Computed values

formula  space group  system  theory  remark  result  measured
monoclinic V3Al3BiSb2  C2  -  PBE  -  net magnetization 0.17 μB/atom  -
monoclinic AuCu3Sn4  P2/m  Sn_Cu (q = 0) (site 1 of 3), 32-atom cell, from the pure elements  r²SCAN  -  E_form 1.06 eV  -
trigonal ordered In0.5Ga0.5S0.75Se0.25  P3m1  V_In (q = 0) (next to 1 Ga and 3 Se), 32-atom cell, from the pure elements  LDA  doubtful: it includes the strain energy of another functional's geometry  E_form 2.73 eV  -
B4 magnesium selenide(11-20) slab  -  8.4 Å film  PET-OMat-S (machine-learned potential)  -  surface formation energy 0.40 J/m^2  -
tetragonal diiron boride  I4/mcm  -  LDA  -  average volume per atom 8.2 Å³ per atom  volume = 9.24 Å³/atom (diffraction)
trigonal Na3Cl2I  P-3m1  S_I, 1 in 4  PBEsol0  doubtful  net spin magnetisation per cell 1 μ_B  -
rhombohedral InGaNAs(11-20) slab  R3m  7.4 Å film  PBE  -  E_vac − E_VBM 4.59 eV  -
orthorhombic ordered CoNiHf0.5Zr0.5Si2  C222  -  PBEsol  -  net magnetization 0.10 μB/atom  -
C49-titanium disilicide(001) slab  -  5.4 Å film  LDA  doubtful: it includes the strain energy of another functional's geometry  surface formation energy 2.06 J/m^2  -
cubic ordered Na0.75Li0.25Cl  Pm-3m  -  LDA  -  bulk modulus K 34 GPa  -
cubic cesium hexabromoselenate  Fm-3m  -  PET-MAD-S 1.6 (machine-learned potential)  -  formation energy from the elements -1.23 eV atom⁻¹  -
hexagonal Cu6GaSn  P-6m2  V_Cu (q = 0) (site 2 of 2), 24-atom cell, from the pure elements  r²SCAN  -  E_form 0.54 eV  -
InGaSb2  R3m  Te substituting for Sb (next to 4 In), 25% Te  PBEsol  doubtful  density of states within about 0.4 eV of the Fermi energy 0.349 states/eV per atom  -
monoclinic MgPb7S8  P2/m  -  PBEsol  -  cell length a 7.150 Å; cell length b 4.107 Å; length of lattice vector c 13.65 Å; lattice angle β of the conventional cell 100.3 degrees  -
hexagonal ordered Ta0.2Nb0.8N  P-6m2  V_N (q = 0) (site 3 of 3), 40-atom cell  PBEsol  -  average outward displacement of the defect's nearest neighbors 0.013 Å; maximum change in position of a host atom 0.021 Å  -
triclinic ordered Ga0.5Al0.5P0.25As0.75  P1  Ga_As (q = 0) (site 2 of 3), 32-atom cell  r²SCAN  doubtful: the moment doesn't fit the electron count, so bands are partly filled on this k-mesh  net spin magnetisation per cell 1.869 μ_B; largest on-site spin moment 0.216 μ_B  -
SnReS4  P-6m2  -  PBE+D3(BJ)  -  cell length a 3.414 Å; length of lattice vector c 11.66 Å  -
tetragonal ordered Hf0.5Zr0.5O2(100) slab  I-4m2  8.0 Å film  HSE06@PBE  -  computed min. direct gap 6.253 eV  -
monoclinic PdNiGeSi  P2_1  -  r²SCAN  -  cell length a 4.563 Å; cell length b 4.379 Å; length of lattice vector c 5.690 Å; mass density 7.773 g/cm^3; average nearest-neighbor distance ⟨d_NN⟩ 2.375 Å; lattice angle β of the conventional cell 92.55 degrees  -
Ta2TiC3  C2/m  (100) surface, 19.8 Å film  PBEsol  -  work function Φ 3.73 eV  -
trigonal CdMnTe2(11-20) slab  P3m1  6.8 Å film  HSE06  not the ground state  largest on-site spin moment 4.498 μ_B  -
tetragonal ordered Sn0.5Si0.5O2  I4_1/amd  -  HSE06@PBE  -  computed E_gap 3.74 eV  -
orthorhombic Nb2WMo2(010) slab  Fmm2  9.1 Å film  PBE  -  average nearest-neighbor distance ⟨d_NN⟩ 2.723 Å; separation of the film's two opposite outermost atomic planes 6.912 Å; shortest interatomic distance 2.674 Å  -
CuInS2  P63/mmc  Zn substituting for In, 1 in 8  PBE  doubtful: it includes the strain energy of another functional's geometry  substitution energy E_sub 0.94 eV  -